Computed values

H₄MgCdO₄ (space group C2/m) / PBE+D3(BJ) / cell volume per atom 9.0 Å3/atom
InGaS2, neutral In vacancy in a sheet, 36-atom cell / r2SCAN meta-GGA / M_tot per cell 1 Bohr magnetons / largest local spin magnetic moment μ_spin 0.225 Bohr magnetons
TiHf₂SrBa₂O₉ (space group Cmmm) / DFT (PBEsol) / calculated band gap Eg 2.55 eV
Ta (elemental tantalum), slab model of the (110) surface, film thickness ~14 Å / rSCAN / density of states within about 0.2 eV of the Fermi energy 1.180 states/eV per atom
TiWCo4 (space group P-6m2) / vdW-DF-C09 / density of states within about 0.4 eV of the Fermi energy 1.513 states/eV per atom / electron spin polarization in an energy window around EF -4.30 % / largest local spin magnetic moment μ_spin 0.692 Bohr magnetons
MoTiPdS₆ (space group Cm) / DFT (PBE) / calculated band gap Eg 0.00 eV
LiH (space group R-3m), Pb substituting for Li, under -2.4% of biaxial strain in the (111) plane, 1 in 16 / DFT (PBEsol) / substitution energy 4.71 eV
MoNbTa₂C₃ (space group Pm) / DFT (PBE) (remark: doubtful: it includes the strain energy of another functional's geometry) / energy of mixing ΔE_mix (reference states: Ta₂Nb₂C₃ and Ta₂Mo₂C₃, both in space group R3m) -7.981 meV per atom
zinc blende Si₀.₅Ge₀.₅(1 1 0) surface, 9.9-Å-thick slab passivated with hydrogen / RPBE / calculated band gap Eg 1.21 eV [lab value: Si0.5Ge0.5 (alloy, amorphous): optical gap = 1.43 eV (film, hydrogenated a-Si,Ge:H, about 50 at.% Ge, magnetron sputtered, Tauc plot)]
half-Heusler NiMnSb (space group F-43m), (110) surface, 10.3 Å film / DFT-LDA (remark: doubtful: it includes the strain energy of another functional's geometry) / E_surf 1.58 J m⁻²
In₂Ca (space group P6₃/mmc), substitutional Ga on the In site, 25% Ga-doped, under -2.4% (0001) epitaxial strain / DFT (PBEsol) / density of states within about 0.4 eV of the Fermi energy 0.178 states/eV per atom
Al₂LuYO₆ (space group R32) / DFT (PBE) / cell volume per atom 10.2 Å3/atom
ordered Bi₂Se₀.₅Te₂.₅ (space group Pm) / PBE0@PBE / calculated minimum direct band gap 1.184 eV
ordered RbBr₀.₅I₀.₅(1 1 0) surface (space group P4/mmm), slab thickness = 7.1 Å / HSE06@PBE / calculated minimum direct band gap 5.066 eV
BiSbSTe₂, freestanding sheet / r2SCAN meta-GGA (remark: doubtful) / hole effective mass (harmonic mean over directions) 0.490 mₑ
B19 IrMo(1 0 0) surface (space group Pmma), slab thickness = 6.7 Å / DFT (PBE) / density of states within about 0.2 eV of the Fermi energy 1.106 states/eV per atom
WSeTe, neutral antisite Se on the Te sublattice in a sheet, 36-atom supercell / HSE06 hybrid DFT / calculated widest band gap in the vicinity of the Fermi level 1.966 eV / calculated HOMO-LUMO energy gap ΔEHL 1.966 eV
SnO2 (space group P3121), (0001) surface, 10.4 Å film / HSE06@PBE / calculated minimum direct band gap 3.380 eV [lab value: bulk SnO2 (tetragonal, P42/mnm): band gap = 3.6 eV]
ordered MoS₁.₂₅Se₀.₇₅ (space group P3m1), neutral antisite S on the Mo sublattice (site 4 of 4), pure-element reservoirs, 36-atom supercell / SevenNet-0+D3(BJ) (machine-learned potential) / defect formation energy 4.48 eV
HfTiO4 (space group P2/c), (001) surface, 7.7 Å film / DFT (PBE) / E_vac − E_VBM 6.08 eV
TaMoS4 (space group Pmmn), As substituting for S (next to 1 Mo and 2 Ta), 1 in 16 / r2SCAN+D3(BJ) / lattice parameter along the a axis 3.259 angstrom / lattice parameter b 12.24 angstrom / lattice parameter c 5.641 angstrom / average distance from the impurity site to the 3 nearest atoms 2.579 angstrom / relative change in volume per atom 0.474 %
NiCoSi₂, slab model of the (110) surface, ~9 Å slab cut parallel to {110} of the tetragonal parent structure, with Au occupying the outermost Co sites / DFT (PBEsol) / density of states within about 0.2 eV of the Fermi energy 0.280 states/eV per atom
ordered Ta₀.₅Nb₀.₅Te₄ (space group P422), neutral vacancy on the Nb sublattice, 40-atom supercell / DFT (PBEsol) / average nearest-neighbor outward relaxation at the defect site -0.153 angstrom / largest displacement magnitude among host-lattice atoms 0.337 angstrom
Sn2GeSiO8 (space group I-4), neutral Ge-on-Sn antisite (4-fold site), 24-atom cell / DFT (PBEsol) / average nearest-neighbor outward relaxation at the defect site -0.160 angstrom / largest displacement magnitude among host-lattice atoms 0.228 angstrom
Ga₆Se₃Te₂S, neutral vacancy on the Se sublattice (site 2 of 2) in a sheet, 36-atom supercell / DFT (PBEsol) / calculated widest band gap in the vicinity of the Fermi level 0.751 eV / calculated HOMO-LUMO energy gap ΔEHL 0.751 eV
D019 GaTi₃ (space group P6₃/mmc) / PET-OMAD-S (machine-learned potential) / cell volume per atom 15.7 Å3/atom [lab value: volume = 16.54 Å³/atom (diffraction)]
rock salt rubidium hydride, neutral H interstitial, 32-atom supercell / DFT (PBEsol) / M_tot per cell 1 Bohr magnetons / largest local spin magnetic moment μ_spin 0.018 Bohr magnetons
tetragonal scheelite bismuth vanadium tetraoxide, substitutional Cl on the O site, doped with 6.25% chlorine / PBE0 (remark: doubtful: differences from other cells or methods may come from unequal k-meshes, smearings or other settings) / largest local spin magnetic moment μ_spin 0.708 Bohr magnetons
W₂B (tungsten hemiboride) (space group I4/mcm) / DFT (PBEsol) (remark: doubtful: it includes the strain energy of another functional's geometry) / ΔHf -0.29 eV/atom [lab value: formation enthalpy = -65.3 kJ/mol (tetragonal C16 CuAl2-type, 298 K)]
CdI2-type platinic oxide, freestanding sheet, number of layers: 1 / DFT-LDA / E_vac − E_VBM 7.44 eV
monoclinic nickel tungsten oxide(0 0 1) surface, slab thickness = 9.8 Å / DFT (PBEsol) (remark: not the ground state) / largest local spin magnetic moment μ_spin 1.482 Bohr magnetons
B20 rhodium monogermanide / MACE-MPA-0 (machine-learned potential) / ΔHf -0.53 eV/atom [lab value: RhGe (Pnma): formation enthalpy = -110 kJ/mol (by direct synthesis calorimetry)]